DFT results

Calculations on WMoSc2Mg2O8 in C2/m, No. 12 (+1.5% uniaxial strain along [010]) with DFT-HSE06 (remark: not the ground state) yield a net magnetic moment μ of 0.00 Bohr magnetons per atom.

Calculations on VHfWO6 in P312, No. 149 with HISS (remark: not the ground state) yield a largest on-site spin moment of 2.333 Bohr magnetons.

With DFT (LDA), we obtain for SnAlV6 in Amm2, No. 38 a volume of 13.8 Å³/atom.

With DFT (LDA), we obtain for LiO4Cl in I-42m, No. 121 an elastic stiffness c33 of 33.50 GPa, an elastic stiffness c44 of 25.07 GPa, a Voigt-Reuss-Hill Poisson ratio ν_VRH of 0.267, a longitudinal sound velocity v_l (polycrystalline) of 4.810 km/s, an isotropic aggregate V_S of 2.711 km/s and a Debye temperature from elastic wave velocities of 408.3 K.

With DFT-r2SCAN, we obtain for In3Hf2Mg in P2/m, No. 10 a mean density of states in a window of roughly ±0.4 eV centred on E_F of 0.358 states/eV per atom.

Calculations on Sr4GeSn in R-3m with DFT-r2SCAN yield a density of 3.745 g/cm^3, a mean NN distance of 3.346 angstrom, a unit-cell parameter a of 5.543 angstrom, a c-axis lattice parameter of 27.09 angstrom and an average Sr-site bond length (first coordination sphere) of 3.598 angstrom.

With DFT-PBEsol, we obtain for AlAg2BSe4 in I-4, No. 82 a theoretical minimum direct band gap of 1.282 eV.

With r2SCAN+D3(BJ), we obtain for GaAcCaO4 in I4mm, No. 107 a formation enthalpy of -3.04 eV/atom.

Calculations on NiAs-type BaO (-1.2% uniaxial strain along [1-100]) with PBEsol+D3(BJ)+SOC (remark: without LO-TO splitting) yield a maximum zone-center phonon frequency (no LO-TO splitting) of 444 cm-1. In the lab, unstrained BaO (Fm-3m) shows a highest zone-centre phonon of 146 cm⁻¹ (infrared TO mode).

With BEEF-vdW, we obtain for CdSiTeO6 in P312, No. 149 a formation enthalpy of -1.62 eV/atom.

Calculations on Ti4Al2O11 in P-1, No. 2 with rVV10 yield a B_0 of 43 GPa.

Calculations on HgPdYGe2 in I-4m2, No. 119 with r2SCAN+SOC yield a volume of 19.6 Å³/atom.

With optB88-vdW, we obtain for Zr3C2N in I4/mmm, No. 139 a volume of 12.8 Å³/atom.

With r2SCAN+rVV10+SOC, we obtain for RbCsBr2 in R-3m, No. 166 a volume of 43.5 Å³/atom.

Calculations on Lu2CN2O2 in P6_3/mmc, No. 194 with DFT-PBEsol yield a polycrystalline shear modulus in the Voigt-Reuss-Hill approximation of 30.45 GPa, a VRH Young's modulus of 85.13 GPa, an elastic stiffness c11 of 199.9 GPa, an elastic stiffness c12 of 100.8 GPa and an elastic stiffness c13 of 96.74 GPa.

Calculations on Ag3SO4F in P-43m, No. 215 with SevenNet-l3i5 (machine-learned potential) yield a B_0 of 58 GPa.

With DFT-PBEsol, we obtain for GaB3As2BiSb in Cm, No. 8 (remark: without LO-TO splitting) a maximum zone-center phonon frequency (no LO-TO splitting) of 625 cm-1.

Calculations on KGaSnSeS3 in P1 with DFT-PBEsol yield a volume of 28.2 Å³/atom.

Calculations on Al2In3As4Sb in Imm2, No. 44 with DFT-PBEsol yield a formation enthalpy of -0.22 eV/atom.

Calculations on RuCrTa2 in P4/mmm, No. 123 with HISS yield a volume of 15.0 Å³/atom.

With DFT-PBEsol, we obtain for PdAgP in F-43m, No. 216 a bulk resistivity at room temperature of 17.3 μΩ-cm.

With HLE16, we obtain for Cs2TeCl4Br2 in I4/mmm an ε_∞ (isotropic average) of 2.857, a polarization-averaged long-wavelength refractive index of 1.690 and a birefringence n_∥ − n_⊥ relative to the optic axis of 0.091.

With LAK, we obtain for La3As2S in Immm (remark: doubtful: it includes the strain energy of another functional's geometry) a formation enthalpy of -2.01 eV/atom.

With DFT-PBEsol, we obtain for Zn5SSe2Te2 in I4mm, No. 107 a volume of 20.9 Å³/atom.

With DFT-HSE06, we obtain for K3F2Br in Immm, No. 71 (+3% uniaxial strain along [100]) a lowest zone-center optical phonon frequency (negative if imaginary) of 45.75 cm-1.

With DFT-PBEsol, we obtain for O3-CoNaO2 a B_0 of 152 GPa.

With r2SCAN+D3(BJ), we obtain for CuBa4LiC2O10 in I-42m, No. 121 a theoretical minimum direct band gap of 1.947 eV.

With WC, we obtain for RuZr2Ti in I4/mmm, No. 139 (remark: doubtful: it includes the strain energy of another functional's geometry) a formation enthalpy of -0.30 eV/atom.

Calculations on PtNbHfSe6 in P3m1, No. 156 with r2SCAN+rVV10 yield a mean density of states in a window of roughly ±0.2 eV centred on E_F of 0.292 states/eV per atom.

With DFT-r2SCAN, we obtain for Al2TiHf in P4/mmm, No. 123 a theoretical energy band gap of 0.00 eV.

With DD-r2SCANH, we obtain for ZrCdK2O4 in I-4, No. 82 a theoretical energy band gap of 5.81 eV.

With DFT-r2SCAN, we obtain for Mg4CdS2Se3 in R3m, No. 160 (remark: without LO-TO splitting) a maximum zone-center phonon frequency (no LO-TO splitting) of 388 cm-1.